According to PBE, LaB6 (space group Pm-3m) (+3% shear strain between [110] and [001]) has an electronic DOS in a window of about ±0.2 eV centered on the Fermi energy of 0.139 states/eV per atom, an E_strain of 2.723 meV/atom and a τ of 2.744 GPa.
At the PBEsol level, a 2D sheet of ZrSnS₂Te₂ (both in-plane lattice constants changed by -0.75%) shows an electronic DOS in a window of about ±0.2 eV centered on the Fermi energy of 0.280 states/eV per atom.
According to PBE+SOC, a 2D sheet of ReMoS₄ (uniaxial ΔL/L_0 = -0.5% along the in-plane direction orthogonal to a shortest lattice vector) has an electronic DOS in a window of about ±0.2 eV centered on the Fermi energy of 0.547 states/eV per atom.
At the PBEsol level, Ru₅Nb₃TaTi (space group Pm) shows an electronic DOS in a window of about ±0.2 eV centered on the Fermi energy of 0.562 states/eV per atom.
According to rSCAN, VSi (space group Cmmm) has an electronic DOS in a window of about ±0.2 eV centered on the Fermi energy of 0.664 states/eV per atom.
According to PBEsol, Ti₅Zr (space group P6̄m2) (+2% uniaxial deformation along [112̄0]) has an electronic DOS in a window of about ±0.2 eV centered on the Fermi energy of 1.056 states/eV per atom, an E_strain of 2.557 meV/atom and an axial stress under uniaxial loading (tensile positive) of 2.006 GPa.
According to PBEsol, WVHf₃C₅ (space group R3m) (constrained to the Ti₃VWC₅ lattice) has an electronic DOS in a window of about ±0.2 eV centered on the Fermi energy of 0.283 states/eV per atom.
At the SCAN level, AuGaAl (space group F-43m) (+1.5% biaxial strain in the (001) plane) shows an electronic DOS in a window of about ±0.2 eV centered on the Fermi energy of 0.279 states/eV per atom and a mean carrier speed at the Fermi energy of 11.70 10⁵ m/s.
At the PBE level, YNi4Al (space group P-6m2) (+1% biaxial strain in the (10-10) plane) shows an electronic DOS in a window of about ±0.2 eV centered on the Fermi energy of 0.713 states/eV per atom, an E_strain of 2.066 meV/atom and an average of the two in-plane principal stresses (tension taken as positive) of 2.344 GPa.
According to PBE, SnInAu₂Ni (space group P3m1) (pressurized to 1.5 GPa) has an electronic DOS in a window of about ±0.2 eV centered on the Fermi energy of 0.415 states/eV per atom.
At the PBE level, SnMoSe4 (space group P2/m) shows an electronic DOS in a window of about ±0.2 eV centered on the Fermi energy of 0.541 states/eV per atom.
According to PBEsol, CoAgO₄ (space group Amm2) has an electronic DOS in a window of about ±0.2 eV centered on the Fermi energy of 0.667 states/eV per atom.
At the r2SCAN level, CsCl-type WTa shows an electronic DOS in a window of about ±0.2 eV centered on the Fermi energy of 0.713 states/eV per atom, a mean carrier speed at the Fermi energy of 6.906 10⁵ m/s, a Voigt–Reuss–Hill shear modulus of 65.70 GPa, an aggregate Young's modulus Y (VRH) of 181.6 GPa, a second-order elastic constant C11 of 368.0 GPa and a second-order elastic constant C12 of 201.8 GPa.
According to r2SCAN, CdB₄Si (space group Pmmm) has an electronic DOS in a window of about ±0.2 eV centered on the Fermi energy of 0.188 states/eV per atom.
At the PBE+U level, Cu₃InO₂ (space group R3̄m) shows an electronic DOS in a window of about ±0.2 eV centered on the Fermi energy of 0.069 states/eV per atom.
At the PBE level, PbSiGe₂ (space group P3m1) (under biaxial strain of -1% in the (112̄0) plane) shows an electronic DOS in a window of about ±0.2 eV centered on the Fermi energy of 0.181 states/eV per atom, an E_strain of 1.538 meV/atom and an average of the two in-plane principal stresses (tension taken as positive) of -0.968 GPa.
According to r2SCAN, Ga3AlP2Sb2 (space group P3m1) has an electronic DOS in a window of about ±0.2 eV centered on the Fermi energy of 0.025 states/eV per atom.
At the WC level, Dy₂CF₂ (space group P3̄m1) shows an electronic DOS in a window of about ±0.2 eV centered on the Fermi energy of 2.138 states/eV per atom, a spin polarization P close to the Fermi level of -99.70 % and a highest spin magnetic moment among all atomic sites of 4.829 μ_B.
At the optB88-vdW level, Ge₂Si (space group I4/mmm) (remark: doubtful) shows an electronic DOS in a window of about ±0.2 eV centered on the Fermi energy of 0.479 states/eV per atom.
According to PBE, TiHfSi₄ (space group Amm2) has an electronic DOS in a window of about ±0.2 eV centered on the Fermi energy of 0.237 states/eV per atom.
At the GFN1-xTB (tight binding) level, a 2D sheet of PtNbS₄ (remark: doubtful: the average over energy may be far from the value at the Fermi level itself, and can even change the other way) shows an electronic DOS in a window of about ±0.2 eV centered on the Fermi energy of 0.767 states/eV per atom.
According to r2SCAN, Zn₃PAs (space group Cmme) has an electronic DOS in a window of about ±0.2 eV centered on the Fermi energy of 0.128 states/eV per atom.
As measured, Co (cubic close-packed (fcc), nanocrystalline, Fm-3m) has an ordered moment of 1.8 μB (film, 21.6 nm, for Co, 300 K, SQUID magnetometry). At the r2SCAN level, Co (space group Fm3̄m) shows an electronic DOS in a window of about ±0.2 eV centered on the Fermi energy of 0.648 states/eV per atom, a mean carrier speed at the Fermi energy of 5.401 10⁵ m/s, a spin polarization P close to the Fermi level of -60.73 % and a highest spin magnetic moment among all atomic sites of 1.891 μ_B.
According to LDA, Sc3Al (space group P63/mmc) has an electronic DOS in a window of about ±0.2 eV centered on the Fermi energy of 1.595 states/eV per atom.